Simulation summary

Lu2ReO4F5 (C2/c, monoclinic) was studied in HSE06 hybrid DFT, where its calculated band gap equals 5.56 eV.
Within HSE06 hybrid DFT, monoclinic lithium metazirconate (C2/c, monoclinic) is found to have a calculated band gap of 5.50 eV. Experiment gives Li2ZrO3 (C2/c) a smallest direct gap of 5.5 eV (powder, UV-vis diffuse reflectance).
Within r2SCAN meta-GGA, WOBr3 (tungsten oxytribromide) (C2/m, monoclinic) is found to have a calculated band gap of 0.78 eV.
Re3BeAlSi4 (Cm, monoclinic) was studied in r2SCAN meta-GGA, where its calculated band gap equals 0.23 eV.
MnOs (Pm-3m, cubic) was studied in r2SCAN meta-GGA, where its calculated band gap equals 0.00 eV.
VH2BO5 (Cc) was studied in HSE06 hybrid DFT, where its calculated band gap equals 3.63 eV.
Within HSE06 hybrid DFT, BaGa2As2O7 (R-3, rhombohedral) is found to have a calculated band gap of 5.46 eV.
Within r2SCAN meta-GGA, MgNiGa2 (Cmcm, orthorhombic) is found to have a calculated band gap of 0.00 eV.
Within HSE06 hybrid DFT, InBr2 (Pnna) is found to have a calculated band gap of 2.80 eV.
Within HSE06 hybrid DFT, ZnGeAsP (Cc, monoclinic) is found to have a calculated band gap of 1.62 eV.
K2NaBAs2 (Immm) was studied in HSE06 hybrid DFT, where its calculated band gap equals 1.40 eV.
Within HSE06 hybrid DFT, RhAsS (Pmn2_1, orthorhombic) is found to have a calculated band gap of 0.83 eV. Measurements on RhAsS (phase not stated) find a band gap of 1.2 eV.
Within HSE06 hybrid DFT, Rb7NaZn2O6 (P-1) is found to have a calculated band gap of 3.19 eV.
In2AlAsTe3 (Pmm2, orthorhombic) was studied in HSE06 hybrid DFT, where its calculated band gap equals 0.60 eV.
Within r2SCAN+rVV10, RbAuC4 (R-3m, rhombohedral) is found to have a calculated band gap of 0.00 eV.
Cs2AgCl (R-3m, rhombohedral) was studied in HSE06 hybrid DFT, where its calculated band gap equals 1.91 eV.